Simulation summary

We ran PBE on CsNaTe [P4/nmm] (on the lattice of CsNaSe) and found that its lowest zone-centre optic mode frequency (negative when imaginary) is 47.42 1/cm, its one-third of the trace of the high-frequency dielectric tensor is 4.614, its orientationally averaged refractive index in the long-wavelength limit is 2.148 and its signed birefringence (n_ε − n_ω) is -0.022.
When CsCl-type FeCo (+2% biaxial strain in the (001) plane) is calculated with MEAM (force field), the lowest zone-centre optic mode frequency (negative when imaginary) is 275.4 1/cm.
We ran MACE-MPA-0+D3(BJ) (machine-learned potential) on β-trigermanium tetranitride (+3.6% uniaxial strain along [1-100], other dimensions held) and found that its strain energy is 13.19 meV per atom and its uniaxial normal stress (compression negative) is 9.319 GPa.
We ran PBEsol on ordered Sc0.75In0.25N [R-3m, no. 166] (-3% biaxial strain in the (0001) plane) and found that its mean atomic volume is 11 Å3/atom.
When indium monophosphide (InP) [R-3m, no. 166] is calculated with LDA, the C33 is 151.8 GPa and the C44 is 26.90 GPa.
When NiZnSe2 [R-3m] (-0.8% biaxial strain in the (0001) plane) is calculated with PBE, the theoretical E_gap is 0.0 eV.
When Zr2PbCaO6 [Pmm2, no. 25] is calculated with HSE06@PBE, the theoretical E_gap is 4.7 eV.
We ran rSCAN on TaHfB2 [P4/mmm, no. 123] (on the lattice of HfTaC2) and found that its density of states within about 0.2 eV of the Fermi energy is 0.272 states/eV per atom and its mean Fermi speed is 8.732 10⁵ m/s.
We ran HSE03 on lanthanum aluminium oxide (LaAlO3) [P3m1, no. 156] and found that its theoretical lowest direct band-gap energy E_dir is 3.708 eV. As measured, LaAlO3 (rhombohedral perovskite, R-3c) has a band gap of 5.5 eV (single crystal, 300 K, VUV optical absorption).
When SiIn [Pm-3m, no. 221] is calculated with PW91 (remark: doubtful: it includes the strain energy of another functional's geometry), the E − E(I-4m2) is 78.76 meV per atom.
When ordered Hf0.5Zr0.5SiO4 [C2/m, no. 12] is calculated with r2SCAN+D3(BJ), the theoretical E_gap is 3.2 eV.
When Ag2MnSn [Fm-3m] (on the lattice of Ni2MnSn) is calculated with TPSS, the magnetization M is 0.9 Bohr magnetons per atom.
We ran r2SCAN+rVV10 on TaBiSr2O6 [Pmm2, no. 25] (on the lattice of Ca2BiTaO6) (remark: doubtful) and found that its hole effective mass (harmonic mean over directions) is 1.131 mₑ.
When a sheet of magnesium monoxide (MgO) is calculated with PBE (remark: doubtful), the theoretical E_gap is 2.9 eV.
We ran LDA on VW3Se2Te6 [Pm, no. 6] (remark: doubtful: it includes the strain energy of another functional's geometry) and found that its formation energy per atom is -0.3 eV per atom.
We ran LDA on ordered In0.25Ga0.75P0.75As0.25 [Cm, no. 8] and found that its theoretical E_gap is 0.8 eV.
When ZrTe2 [P-3m1] is calculated with LDA (remark: doubtful: it includes the strain energy of another functional's geometry), the formation energy per atom is -0.9 eV per atom. In experiments on ZrTe2 (P-3m1), the formation enthalpy is -294.1 kJ/mol (powder, 298.15 K, fluorine combustion calorimetry).
When antimonic oxide (Sb2O5) [P2_1/c, no. 14] is calculated with PBEsol, the CBM effective mass is 0.20 mₑ.
We ran MACE-MPA-0 (machine-learned potential) on AlScCu2O4 [P2/m, no. 10] and found that its mean atomic volume is 12 Å3/atom.
When MgSi2 [R-3m, no. 166] (+0.8% uniaxial strain along [0001]) is calculated with PBEsol, the mean lateral strain ε_lat is -0.128 %.
We ran PBEsol on Ga3As2Sb [P3m1, no. 156] and found that its lowest zone-centre optic mode frequency (negative when imaginary) is 43.69 1/cm.
When B3N2Sb [P6_3/mmc, no. 194] is calculated with HSE06, the theoretical E_gap is 0.3 eV.
We ran HSE06 on ordered Hf0.75Ti0.25O2 [P-4m2, no. 115] (on the lattice of Hf3ZrO8) and found that its theoretical E_gap is 3.7 eV.
When PtNi2Co2Si3 [Pm, no. 6] is calculated with revPBE (remark: doubtful: it includes the strain energy of another functional's geometry), the formation energy per atom is -0.3 eV per atom.